Computed values

## Zr2HfS4Se2 in Cm, No. 8
MVS results
remark: doubtful
electron effective mass: 0.66 m₀

## MnPbTeO6 in P312, No. 149
r²SCAN results
remark: not the ground state; doubtful
calculated band gap: 1.55 eV

## NbW2S4Se2 in P-3m1, No. 164
PBEsol+DMFT results
maximum long-time d-shell magnetic moment in the paramagnetic phase: 0.136 μ_B
largest instantaneous d-shell magnetic moment: 1.674 μ_B
quasiparticle mass renormalization: 1.054

## In2GaBNP3 in P1, No. 1, -1% isotropic strain within the (010) plane
PBEsol results
elastic strain energy: 2.195 meV atom⁻¹
average of the two in-plane principal stresses (tension taken as positive): -1.965 GPa

## HfZr2Se6 in P-3m1, No. 164
MACE-MPA-0 (machine-learned potential) results
heat of formation: -1.03 eV atom⁻¹

## bismuthinite (Bi2S3) in Pnma, +3% biaxial strain in the (100) plane, other dimensions held
CAM-B3LYP results
calculated band gap: 4.59 eV
lab value: unstrained Bi2S3 (Pnma): band gap = 1.3 eV (direct)

## PSF3 in Pmn21, No. 31
DD-r2SCANH results
calculated Eg (direct): 8.883 eV

## Sr2CdO2I2 in C2/m, No. 12
rVV10 results
remark: doubtful
direction-averaged hole mass mh (harmonic mean): 1.150 m₀

## Hg2PoTe in P4/mmm, No. 123, +3% strain along the [110] axis, no transverse cell relaxation
HSE12 results
density of states within about 0.2 eV of the Fermi energy: 0.457 states/eV per atom
Fermi velocity averaged over the Fermi surface: 7.729 10⁵ m/s
uniaxial stress σ (positive in tension): 2.445 GPa

## Ba3Sr3Pb2SiGe3 in C2, No. 5
PBEsol results
density of states within about 0.4 eV of the Fermi energy: 0.447 states/eV per atom
isotropic shear modulus μ (Hill approximation): 21.10 GPa
Young's modulus (Voigt–Reuss–Hill average): 52.51 GPa
polycrystalline Poisson's ratio ν (Hill average): 0.244
isotropic aggregate VP: 3.305 km s⁻¹
speed of sound (shear waves, polycrystal): 1.922 km s⁻¹

## MgSn5O6 in P4mm, +2% biaxial strain in the (001) plane
MACE-MPA-0+D3(BJ) (machine-learned potential) results
elastic strain energy: 5.704 meV atom⁻¹
average of the two in-plane principal stresses (tension taken as positive): 2.385 GPa

## UCuAs2 in P4/nmm, No. 129
HISS results
calculated band gap: 0.00 eV

## Fe3Ni5 in R-3m, No. 166
mBEEF results
density of states within about 0.2 eV of the Fermi energy: 0.802 states/eV per atom
spin polarization P close to the Fermi level: -65.56 %
highest spin magnetic moment among all atomic sites: 2.800 μ_B

## RbAuF4 in P4/mmm, No. 123
r2SCAN+rVV10 results
remark: doubtful: it includes the strain energy of another functional's geometry
heat of formation: -1.78 eV atom⁻¹

## Ge10SiC in Cm, No. 8, at 2 GPa
HSE06 results
atomic volume: 20.1 Å³ per atom

## Sc4PdPt2Ga in R-3m, No. 166, uniaxial strain ε = +0.75% along [0001]
PBEsol results
density of states within about 0.2 eV of the Fermi energy: 0.612 states/eV per atom
elastic strain energy: 0.440 meV atom⁻¹
uniaxial stress σ (positive in tension): 1.121 GPa

## Hg5Mg2Se7 in R-3m, No. 166
PBEsol results
heat of formation: -0.41 eV atom⁻¹

## Ru7Ir in I4/mmm, No. 139, at the lattice parameters of Fe7Ir
MS0 results
density of states within about 0.2 eV of the Fermi energy: 1.192 states/eV per atom

## MgMnMo2O8 in P2, No. 3, +1% isotropic strain within the (010) plane
mBJ results
total magnetic moment per atom: 0.42 μB per atom

## D022 NbNi3
HSE06 results
calculated band gap: 0.00 eV

## Au2Ag2Sn in C2/c, No. 15
HSEsol results
calculated band gap: 0.00 eV

## Zr5BSn3 in P63/mcm, No. 193, uniaxial strain ε = -1% along [1-100]
r²SCAN results
atomic volume: 20.4 Å³ per atom

## NbS in P-6m2, No. 187, uniaxial strain ε = -0.75% along [1-100]
PET-OMat-S (machine-learned potential) results
atomic volume: 15.8 Å³ per atom
lab value: unstrained NbS (P-6m2): volume = 15.55 Å³/atom (diffraction)

## Zr3W2 in I4/mmm, No. 139, uniaxial strain ε = +0.8% along [001]
PBEsol results
atomic volume: 19.1 Å³ per atom